Computed values

Na3As-type lithium phosphide / PBEsol (remark: without LO-TO splitting) / top zone-centre optical mode: 489 1/cm
tantalum mononitride (space group I4_1md) / PBEsol / cell volume per atom: 10.6 Å³ per atom [measured: TaN (P6/mmm): volume = 11.28 Å³/atom (diffraction)]
ordered Hf2Al0.5Ga0.5 (space group I422) / PBE / cell volume per atom: 20.2 Å³ per atom
ordered Zr0.5Ti0.5Si2 (space group Pmmn), under biaxial strain of +1% in the (010) plane / r²SCAN / cell volume per atom: 15.7 Å³ per atom
W3MoSSe7 (space group P3m1), +2% biaxial strain in the (0001) plane, other dimensions held / GFN1-xTB (tight binding) / m_e*: 0.63 m0
Mg2GaAl3O8 (space group C2/m), under biaxial strain of -0.8% in the (100) plane / PBE / strain energy: 1.281 meV atom⁻¹ / avg. in-plane stress (+ = tension): -2.493 GPa
YSc2AlN4 (space group Cmme) / PBEsol (remark: doubtful: the gap is so narrow that the bands may be inverted) / m_e*: 0.20 m0
In3BP4 (space group R3m) / GFN1-xTB (tight binding) / cell volume per atom: 23.1 Å³ per atom
BiRuO3 (space group R3c) / SevenNet-l3i5 (machine-learned potential) / lowest ω_opt(Γ) (< 0 if imaginary): 80.13 1/cm
MgZn2O3 (space group Cm), under biaxial strain of +1% in the (001) plane / PBE / maximum first-shell Mg–neighbour separation r_max: 2.007 Å / strain along the (001) plane normal: -0.990 %
TaRuCoPt (space group P4mm) / PET-OMat-S (machine-learned potential) (remark: without LO-TO splitting) / top zone-centre optical mode: 186 1/cm
YHfFe2Co2 (space group Imm2) / MACE-MPA-0 (machine-learned potential) / cell volume per atom: 14.9 Å³ per atom
Mn2NiZn (space group P4/mmm), +2% uniaxial strain along [100] / r2SCAN+rVV10 / total magnetic moment per atom: 2.11 Bohr magnetons per atom
tetrairon nitride (space group Pm-3m) / SevenNet-l3i5 (machine-learned potential) / polycrystalline longitudinal sound velocity: 8.939 km/s / v_t (polycrystal): 2.655 km/s / elastic Debye temperature θ_D: 416.5 K
NbWS2Se2, nanosheet / LDA / electronic density of states near the Fermi level (within about 0.2 eV): 0.536 states/eV per atom
ordered Mg0.25Zn0.75Se (space group Cm) / PBEsol (remark: without LO-TO splitting) / top zone-centre optical mode: 310 1/cm
wurtzite gallium(III) nitride (space group P6_3mc), under biaxial strain of +1.5% in the (0001) plane / PBEsol / calculated band-gap energy: 1.74 eV [measured: unstrained GaN (hexagonal, P63mc): band gap = 3.5 eV (0 K)]
ZnSnAs2 (space group P-4m2) / PBEsol / bulk elastic modulus: 62 GPa
Cd4SeTe3 (space group I-42m) / PBEsol / cell volume per atom: 32.3 Å³ per atom
cubic SZO / HSEsol / calculated lowest direct bandgap: 5.208 eV
manganese(II) selenide (space group Pmc2_1), uniaxial strain ∥ [100]: -3% / r²SCAN / total magnetic moment per atom: 0.00 Bohr magnetons per atom
RuCoSi (space group Pm) / PBEsol / a: 5.192 Å / lattice parameter b: 3.799 Å / lattice parameter c: 7.123 Å / ρ_calc: 8.893 g cm⁻³ / mean nearest-neighbour (NN) spacing: 2.339 Å / angle β between the conventional lattice vectors a and c: 90.99 degrees
GaTe (space group P63/mmc), on the lattice of GaSe / r2SCAN+D4 / electronic density of states near the Fermi level (within about 0.2 eV): 0.024 states/eV per atom
ZrSi5C6 (space group P3m1) / GW (G0W0@PBE) / calculated lowest direct bandgap: 1.449 eV
NbZrO4 (space group Pmn2_1) / r²SCAN / electronic density of states near the Fermi level (within about 0.4 eV): 0.379 states/eV per atom
BST50 (space group Fm-3m) / LDA (remark: without LO-TO splitting) / top zone-centre optical mode: 805 1/cm
Li2InPb (space group Fm-3m), +3% biaxial strain in the (001) plane / PBE (remark: doubtful: the k-mesh, or the interpolation on it, may be too coarse) / electronic density of states near the Fermi level (within about 0.2 eV): 0.387 states/eV per atom / average Fermi velocity: 10.13 10⁵ m/s
PbAs2S2Te2 (space group R3m) / rev-vdW-DF2 / ρ_calc: 6.434 g cm⁻³ / mean nearest-neighbour (NN) spacing: 2.837 Å / a: 4.026 Å / lattice parameter c: 37.32 Å / average first-shell bond length around the As site: 2.767 Å
rock-salt LuS (space group Fm-3m) / PBE / a: 5.390 Å / ρ_calc: 8.783 g cm⁻³ / mean nearest-neighbour (NN) spacing: 2.695 Å [measured: a = 5.35 Å (cubic)]
simple cubic antimony / PBE / cell volume per atom: 30.6 Å³ per atom [measured: volume = 31.55 Å³/atom (diffraction)]
Mg3H4O5 (space group P-3m1) / LDA / calculated lowest direct bandgap: 4.033 eV
ordered Al0.5Ga0.5As (space group P3m1) / GW (G0W0@LDA) / calculated lowest direct bandgap: 1.264 eV